Simulation summary

Within BLYP, the (100) face of tetragonal AlSb (#136) (18.7 Å thick film) is found to have a valence band maximum below the vacuum level of 4.84 eV. In experiments on AlSb (phase not stated), the ionisation energy is 5.22 eV (photothreshold).

Within r²SCAN, a neutral interstitial Li atom (Li_i) in trigonal GeSi11 (#157) (36-atom cell, Si-rich growth conditions) is found to have an E_form of 0.31 eV.

Within r²SCAN+rVV10, the (100) face of tetragonal Pd6ZnSi (#139) (8.1 Å thick film) is found to have a mean density of states in a window of roughly ±0.2 eV centred on E_F of 0.536 states/eV per atom.

Within HSE06, Li4ScIn3Te8 (C2/m) is found to have a formation energy from the elements of -0.80 eV atom⁻¹.

Within MACE-MPA-0+D3(BJ) (machine-learned potential), rhombohedral ZnIn2S4 (#160) is found to have a volume per atom of 22.7 Å3/atom. In experiments on ZnIn2S4 (R3m), the volume is 22.90 Å³/atom (diffraction).

monoclinic Cs4PbGe3Sb4 (#8) was studied in PET-MAD-S 1.6+D3(BJ) (machine-learned potential), where its volume per atom equals 37.4 Å3/atom.

The (100) face of tetragonal Nb2PdSi2 (#127) (15.9 Å thick film) was studied in vdW-DF2 (remark: doubtful: it includes the strain energy of another functional's geometry), where its surface energy γ equals 1.81 J m-2.

Within WC, orthorhombic Ti2TaMoSi4 (#25) is found to have a mean density of states in a window of roughly ±0.4 eV centred on E_F of 0.542 states/eV per atom.

Within HSEsol, tetragonal ScAg2Sb (#123) is found to have a mean density of states in a window of roughly ±0.4 eV centred on E_F of 0.215 states/eV per atom.

A neutral Mg-on-Cd antisite (Mg_Cd) in trigonal MgCdZn2Se4 (#156) (supercell size: 32 atoms) was studied in HSE06, where its calculated largest gap near E_F equals 2.273 eV and its calculated electronic gap between occupied and empty levels equals 2.273 eV.

orthorhombic Nb5Fe (#65) was studied in PBEsol+DMFT, where its maximum dynamically screened moment of a d shell in the paramagnetic state equals 0.392 Bohr magnetons, its largest unscreened (instantaneous) d-shell local moment equals 1.851 Bohr magnetons and its m*/m_band equals 1.243.

Ti substituting for Mn (Ti_Mn) in cubic VMoMn4 (#216) (1 in every 16 substituted) was studied in PET-OMat-S (machine-learned potential), where its energy of substitution equals 0.31 eV.